DFT results

| formula | space group | case | functional | remark | result | experimental value |
|---|---|---|---|---|---|---|
| HfZrGe₂O₈ | Pmmm, #47 | - | r2SCAN+rVV10 | - | formation energy -2.70 eV per atom | - |
| Cd₂GeSiO₆ | R3, #146 | +0.8% uniaxial strain along [0001] | PBEsol | without LO-TO splitting | top zone-centre optical mode 712 cm⁻¹ | - |
| SrPbTi2O6 | I4mm | - | SevenNet-0 (machine-learned potential) | - | VRH shear modulus G 41.24 GPa; Young's modulus (Voigt–Reuss–Hill average) 102.4 GPa; elastic stiffness coefficient c11 255.9 GPa; elastic stiffness coefficient c12 69.73 GPa; elastic stiffness coefficient c13 64.05 GPa; elastic stiffness coefficient c33 37.10 GPa | - |
| HfZr₂S₆ | P3̄m1, #164 | +1.5% shear strain between [1-100] and [11-20] | r2SCAN+D3(BJ) | - | hole effective mass mh* harmonically averaged over directions 0.785 m₀; elastic strain energy 0.936 meV atom⁻¹; shear stress τ 0.892 GPa | - |
| Sn3N4 | P31c | - | PET-OMat-S (machine-learned potential) | - | formation energy 0.25 eV per atom | - |
| In₂Al₃PSb₄ | R3m, #160 | - | PBE | - | atomic volume 30.5 A^3/atom | - |
| Sc4InN5 | R-3m | - | SevenNet-l3i5+D3(BJ) (machine-learned potential) | - | elastic stiffness coefficient c44 111.3 GPa; Poisson's ratio from the Hill-averaged bulk and shear moduli 0.246; longitudinal wave velocity of the polycrystalline aggregate 8.288 km s⁻¹; polycrystalline transverse sound velocity 4.812 km s⁻¹; θD from the mean sound velocity 704.1 K | - |
| La₂ZnVO₆ | P4/mmm, #123 | - | HSE06 | - | net magnetization 0.10 μB per atom | - |
| VNb₂TaO₈ | P2/m, #10 | - | MACE-MPA-0 (machine-learned potential) | - | atomic volume 12.1 A^3/atom | - |
| MnZn₃SeTe₃ | Amm2, #38 | at 1 GPa | PBEsol | - | maximum first-shell bond length around tellurium 2.671 Å; ΔV/V -1.819 % | - |
| SnGe₅N₈ | R3̄m, #166 | - | rev-vdW-DF2 | - | electron effective mass 0.13 m₀ | - |
| InLi₃O₂ | R3̄m, #166 | at 7.5 GPa | PET-OMat-S (machine-learned potential) | - | minimum optical phonon frequency ω_min at the Γ point (imaginary modes negative) -119.9 cm⁻¹ | - |
| Ti₃VC₂N₂ | R3̄m, #166 | - | PET-OMAD-S (machine-learned potential) | - | B0 274 GPa | - |
| YAlN2 | C2/m | - | r2SCAN | without LO-TO splitting | top zone-centre optical mode 734 cm⁻¹ | - |
| RhNiCu | Fmm2, #42 | - | PET-OMat-S (machine-learned potential) | - | minimum optical phonon frequency ω_min at the Γ point (imaginary modes negative) -91.99 cm⁻¹ | - |
| Ru₄AsP | P4mm, #99 | - | PET-OMat-S (machine-learned potential) | - | elastic stiffness coefficient c44 49.24 GPa; Poisson's ratio from the Hill-averaged bulk and shear moduli 0.343; longitudinal wave velocity of the polycrystalline aggregate 5.812 km s⁻¹; polycrystalline transverse sound velocity 2.843 km s⁻¹; θD from the mean sound velocity 391.3 K | - |
| L12 Fe₃Pt | Pm3̄m, #221 | -1.2% biaxial strain in the (001) plane | PBEsol | - | atomic volume 12.5 A^3/atom | unstrained Fe3Pt (Pm-3m): volume 14.49 Å³/atom (diffraction) |
| PbCdTe₂ | R3̄m, #166 | -1.5% biaxial strain in the (0001) plane | r2SCAN+rVV10 | - | D(E) averaged from about 0.2 eV below to about 0.2 eV above EF 0.066 states/eV per atom | - |
| HfTi₇Si₈ | Pm, #6 | +1% uniaxial strain along [010] | PBEsol | - | atomic volume 14.9 A^3/atom | - |
| Cd₄S₂SeTe | P3m1, #156 | - | PBE | - | lattice parameter along the a axis 4.363 Å; c 14.28 Å; crystal density 5.082 g/cm^3; mean nearest-neighbour (NN) spacing 2.633 Å | - |
| Co₂OTe | P2₁/m, #11 | - | LAK | doubtful: it includes the strain energy of another functional's geometry | formation energy -0.21 eV per atom | - |
| rhombohedral Sb | R3̄m, #166 | +2.25% biaxial strain in the (11-20) plane | PBEsol | - | atomic volume 30.5 A^3/atom | unstrained Sb (R-3m): volume 29.99 Å³/atom (78 K, diffraction) |
| TiTaNb₅N₇ | I4mm, #107 | - | PET-OMat-S (machine-learned potential) | - | minimum optical phonon frequency ω_min at the Γ point (imaginary modes negative) 48.97 cm⁻¹ | - |
| CaAl₂Si₂ | P3̄m1, #164 | - | r2SCAN+rVV10 | doubtful: it includes the strain energy of another functional's geometry | formation energy -0.35 eV per atom | - |
| ZrNbSiGe | Pmmm | - | PBEsol | - | D(E) averaged from about 0.2 eV below to about 0.2 eV above EF 0.495 states/eV per atom | - |
| 4H-SiC | P6₃mc, #186 | -2.4% uniaxial strain along [0001], other dimensions held | GFN1-xTB (tight binding) | without LO-TO splitting | top zone-centre optical mode 800 cm⁻¹ | unstrained SiC (3-layer polytype, F-43m): highest zone-centre phonon 795 cm⁻¹ (Raman) |
| SnGeSi₄O₁₂ | C2, #5 | -0.8% biaxial strain in the (001) plane | RPBE | - | electron effective mass 0.80 m₀ | - |
| c-BN | - | - | PBEsol | - | VRH shear modulus G 389.7 GPa; Young's modulus (Voigt–Reuss–Hill average) 875.2 GPa; elastic stiffness coefficient c11 792.8 GPa; elastic stiffness coefficient c12 183.9 GPa; elastic stiffness coefficient c44 459.6 GPa | shear modulus 405 GPa (cubic, polycrystal, 298 K), Young's modulus 850 GPa (cubic, ceramic, 298 K), C11 820 GPa (cubic (c-BN)), C12 190 GPa, C44 480 GPa (cubic) |
| tetragonal perovskite SrZrO₃ | - | +1.6% uniaxial strain along [001] | GLLB-SC | - | electron effective mass 0.79 m₀ | - |
| GeS | - | sheet, -2.4% biaxial strain in its plane | revPBE | - | electron affinity χ 3.27 eV | - |
| TiCoSi | Pnma, #62 | - | PBE | - | D(E) averaged from about 0.4 eV below to about 0.4 eV above EF 0.784 states/eV per atom | - |
| B2 FeCo | - | - | PBEsol | - | B0 225 GPa | bulk modulus 188 GPa (300 K) |